Simulation summary

Formula, Space group, System, Theory, Remark, Result, lab value
Hf2TiS5Se, Cm, "+4.5% uniaxial strain along [100], other dimensions held", PET-OMAD-S+D3(BJ) (machine-learned potential), without LO-TO splitting, ω_max(Γ) 334 1/cm, -
tetragonal BeZnTe₂, P4̄m2, -, PBE0, -, theoretical Eg 3.20 eV, -
orthorhombic CsMgZn₃Sb₃, Pmm2, on the lattice of CsMgZn3As3, r2SCAN meta-GGA, -, mean distance to the closest neighbouring atom 2.761 Å; Sb-site bond distance averaged over the first neighbor shell 2.690 Å, -
orthorhombic ordered Mg₀.₅Zn₀.₅O, Pmmn, +2% biaxial strain in the (100) plane, LAK, -, theoretical Eg 3.23 eV, Mg0.5Zn0.5O (alloy): band gap 4.5 eV (film)
rhombohedral ScFeB₂O₆, R3̄, -, r2SCAN meta-GGA, not the ground state, me* 3.25 mₑ, -
orthorhombic Hg₂Tl₄ClF₃, C222, -, r2SCAN meta-GGA, -, me* 0.30 mₑ, -
cubic Ag₄Cu₄Bi₃Sb, P4̄3m, -, MACE-MPA-0 (machine-learned potential), -, cell volume per atom 21.3 Å³/atom, -
chalcopyrite zinc tin diarsenide, I4̄2d, at 2 GPa, B3PW91, -, cell volume per atom 24.9 Å³/atom, ZnSnAs2 (I-42d) at ambient pressure: volume 25.04 Å³/atom (diffraction)
tetragonal Sr₄PbSe₅, I4/m, on the lattice of Sr4PbS5, DFT-LDA, -, theoretical Eg 1.54 eV, -
monoclinic copper dialuminide, P2₁/m, -, r2SCAN+rVV10, -, cell volume per atom 14.1 Å³/atom, CuAl2 (I4/mcm): volume 14.96 Å³/atom (diffraction)
rhombohedral ordered Cd₀.₂₅Hg₀.₇₅S₀.₇₅Te₀.₂₅, R3m, -, Stillinger-Weber (force field), -, cell volume per atom 27.0 Å³/atom, -
tetragonal RhAg₄, I4/m, -, r2SCAN meta-GGA, -, frequency of the lowest Γ-point optical mode (negative values denote imaginary frequencies) 106.2 1/cm, -
Nb, Im-3m, -1% biaxial strain in the (001) plane, vdW-DF-cx, -, DOS near EF (about ±0.2 eV) 1.513 states/eV per atom; average Fermi velocity 5.657 10⁵ m/s; strain energy 2.636 meV per atom; average in-plane stress (tensile positive) -2.649 GPa, -
orthorhombic NbMo₂Ir, Ama2, -, DFT (PBEsol), -, cell volume per atom 15.6 Å³/atom, -
marcasite-type ruthenium dinitride, -, -, optB88-vdW, -, DOS near EF (about ±0.2 eV) 0.441 states/eV per atom, -
Cs4BeSb2, R-3m, -, DFT-LDA, -, cell volume per atom 45.2 Å³/atom, -
trigonal cobalt(II) metaphosphate, P3̄1m, -, EV93, not the ground state, largest atomic spin magnetic moment 2.691 Bohr magnetons, -
zinc-blende SiGe, F-43m, at 3 GPa, PET-OMAD-S (machine-learned potential), -, longitudinal acoustic velocity (polycrystalline average) 6.102 km s⁻¹; polycrystalline transverse sound velocity 3.377 km s⁻¹; θD^el 409.6 K, -
rhombohedral Li₂AgBiBr₆, R3, +3% biaxial strain in the (0001) plane, DFT (PBEsol), without LO-TO splitting, ω_max(Γ) 215 1/cm, -
hexagonal Hf₂Zr₃VN₆, P6̄2m, -, SCAN, -, DOS near EF (about ±0.4 eV) 0.271 states/eV per atom; spin polarization near EF -0.88 %; largest atomic spin magnetic moment 1.458 Bohr magnetons, -
AlB2P3, P3m1, -, DFT (PBEsol), -, frequency of the lowest Γ-point optical mode (negative values denote imaginary frequencies) 110.1 1/cm, -
Sn4TeSeS6, R3m, -, r2SCAN+SOC, -, me* 0.42 mₑ, -
rhombohedral magnesium metasilicate, R32, -, rigid-ion Morse (force field), -, cell volume per atom 9.1 Å³/atom, MgSiO3 (Pbca): volume 10.42 Å³/atom (diffraction)
monoclinic B₂AsP, Cm, -, PET-OMAD-S (machine-learned potential), -, VRH shear modulus G 119.7 GPa; Hill-averaged Young's modulus 284.2 GPa; frequency of the highest optical mode at Γ in the computed cell 752.4 1/cm; energy relative to the composition-weighted average of BP and BAs in their P63mc forms 14.74 meV per atom; Poisson's ratio (Voigt–Reuss–Hill average) 0.187; empirically estimated Vickers hardness 18.08 GPa, -